Computed values

Sc2Pd3In2 intermetallic in #166 / r²SCAN+SOC / enthalpy of formation: -0.8 eV atom⁻¹
ordered In0.5Al0.5P0.75As0.25 in #160, under biaxial strain of -1.5% in the (0001) plane / hybrid DFT (HSE06) / calculated electronic band gap: 1.3 eV
Al2 As5 B1 Ga1 In1 in #8 / DFT (r2SCAN) / lowest ω_opt(Γ) (< 0 if imaginary): 55.88 1/cm
Br1 Cl1 Sr1 in #129 / DFT (r2SCAN) / lattice parameter a: 5.100 Å / cell length c: 7.196 Å / crystallographic density D_x: 3.601 g/cm3 / average nearest-neighbor distance: 3.103 Å
Y3Ag4InTe8 (yttrium silver indium telluride) in #12 / MACE-MPA-0 (machine-learned potential) (remark: doubtful) / lowest ω_opt(Γ) (< 0 if imaginary): -35.67 1/cm
MoRuIrO6 in P3m1 / revTPSS / magnetic moment: 0.2 Bohr magnetons per atom
Li2SnF6 in P-31m / SG4 / V/N: 11 Å^3/atom
zinc gallium selenide (ZnGa2Se4) in #121, fixed ZnIn2Se4 cell / hybrid DFT (HSE06) / calculated E_g (direct): 1.575 eV [expt.: unstrained ZnGa2Se4 (defective stannite, I-42m): band gap 2.32 eV (single crystal, 298 K, optical absorption)]
Cu10SnGe in C2/m, at 6 GPa / hybrid DFT (HSE06) / V/N: 12 Å^3/atom
As1 Br6 Li2 Rb1 in #148 / PET-OMAD-S (machine-learned potential) / C44: 4.44 GPa / ν_VRH: 0.274 / polycrystalline longitudinal elastic wave velocity v_l: 2.556 km/s / v_t (polycrystal): 1.426 km/s / elastic Debye temperature θ_D: 149.6 K
HgZnSn2Bi4 in I-4 / vdW-DF3-opt2 / calculated electronic band gap: 0.0 eV
Al1 As1 Ga1 In1 Sb2 in #9 / DFT (LDA) / V/N: 28 Å^3/atom
B2 Nb4 Sn1 Te1 in #187 / DFT-PBEsol / lowest ω_opt(Γ) (< 0 if imaginary): 88.91 1/cm
Ag3CuS2 (silver copper sulfide) in #166 / DFT-PBEsol / V/N: 23 Å^3/atom [expt.: Ag3CuS2 (I41/amd): volume 18.41 Å³/atom (diffraction)]
ordered Mg0.4Zn0.6Te in #160 / DFT (r2SCAN) / lowest ω_opt(Γ) (< 0 if imaginary): 28.11 1/cm / mean electronic dielectric constant ε_∞: 6.540 / directionally averaged long-wavelength refractive index: 2.557
MgZr2N (magnesium zirconium nitride) in #160 / PET-OMat-S (machine-learned potential) / V/N: 18 Å^3/atom